First-principles data

AgMgCl₃ (space group P3̄1m), biaxially strained by +2.4% in the (112̄0) plane
functional: GGA-PBEsol
average volume per atom: 23.3 Å³ per atom

B2SiGe3P2 (space group C2)
functional: HSE
average volume per atom: 16.3 Å³ per atom

Sn₂FeMn (space group Fm3̄m)
functional: HSE
average volume per atom: 20.2 Å³ per atom

ZrTiSb (space group I4/mmm)
functional: r2SCAN+SOC
average volume per atom: 21.0 Å³ per atom

Hf₃BC₃ (space group P4/mmm)
functional: GGA-PBEsol
average volume per atom: 11.6 Å³ per atom

tetragonal TiPbO₃ (space group P4mm), [100] axis strained uniaxially by +1%
functional: r²SCAN
average volume per atom: 13.2 Å³ per atom
experimental value: unstrained TiPbO3 (P4mm): volume 12.67 Å³/atom (158 K, diffraction)

PbIn₂Br₂I₂ (space group C2/m)
functional: r2SCANh
average volume per atom: 39.2 Å³ per atom

AgY₂P₂O (space group C2/m)
functional: r²SCAN
average volume per atom: 18.7 Å³ per atom

V3Re (space group Fm-3m)
functional: r²SCAN
average volume per atom: 13.5 Å³ per atom

GaZn₃Pd₃Ba₃Si₂ (space group Cm)
functional: HSE
average volume per atom: 24.2 Å³ per atom

Bi₂TiSc₃P₂ (space group P3m1)
functional: GGA-PBEsol
average volume per atom: 20.7 Å³ per atom

Pb₃Fe₃Ru₃TiHf₂ (space group Imm2)
functional: r²SCAN
average volume per atom: 15.9 Å³ per atom

Ag₂BaSiS₂Te₂ (space group C2)
functional: SCAN+rVV10
average volume per atom: 26.8 Å³ per atom

Ta2Pd5RuSi4 (space group I4/mmm)
functional: PET-MAD-S 1.6 (machine-learned potential)
average volume per atom: 14.3 Å³ per atom

HfCu₂P₂ (space group P3̄m1)
functional: PET-OMAD-S (machine-learned potential)
average volume per atom: 14.9 Å³ per atom

SnZnS₃ (space group R3̄)
functional: rVV10
average volume per atom: 22.2 Å³ per atom